First-principles data

Crystal, Symmetry, Case, Functional, Remark, Result, observed
orthorhombic AsInS3, "Cmc21, No. 36", "substitutional nickel on the arsenic site (NiAs), in the growth environment that most promotes this defect", r2SCAN+rVV10 with HSE06 band edges, -, defect formation energy of the +1 charge state for EF at the valence band edge 0.82 eV; defect formation energy of the 0 charge state for EF at the valence band edge 0.82 eV; defect formation energy of the -1 charge state for EF at the valence band edge 1.08 eV; defect formation energy of the -2 charge state for EF at the valence band edge 2.49 eV; defect formation energy of the -3 charge state for EF at the valence band edge 3.21 eV, -
orthorhombic CrNiP, "Pnma, No. 62", -, r2SCAN, -, magnetic moment per atom 1.0 μB/atom, "saturation moment per atom 0.272 μB (polycrystal, 4.2 K, SQUID magnetometry)"
tetragonal CdGe2P4Zn, "I-4, No. 82", substitutional thulium on the cadmium site (TmCd), r2SCAN with HSE06 band edges, 4f levels left out, (+/0) thermodynamic transition level above the valence band edge 1.69 eV; donor ionization energy (+/0) 0.16 eV, -
orthorhombic GaPdY, "Pnma, No. 62", "(100) surface, top layer Y, then Ga", r2SCAN, -, surface energy σ 1.4 J/m^2, -
rhombohedral YOF, R-3m, O vacancy, HSE06, further charges may be stable, (-/2-) thermodynamic transition level above the valence band edge 6.25 eV; (-/2-) thermodynamic transition level below the conduction band edge 0.40 eV, -
monoclinic Al2Ba3Se6, "C2/c, No. 15", "(001) surface, top layer Ba, then Se", r2SCAN+rVV10, -, outward relaxation of surface Ba atoms relative to the slab center -0.76 angstrom, -
triclinic P4RuSi4, "P1, No. 1", "substitutional oxygen on the phosphorus site (OP), at (0.77, 0.64, 0.56), Wyckoff 1a", r2SCAN with HSE06 band edges, further charges may be stable, (+/-) thermodynamic transition level above the valence band edge 1.51 eV; (+/-) thermodynamic transition level below the conduction band edge 0.73 eV, -
monoclinic BaPd2S4, "P21/m, No. 11", "(010) surface, top layer half a layer of PdS2, then BaPdS2", r2SCAN, -, tensile surface stress τ averaged over in-plane directions 0.4 N/m, -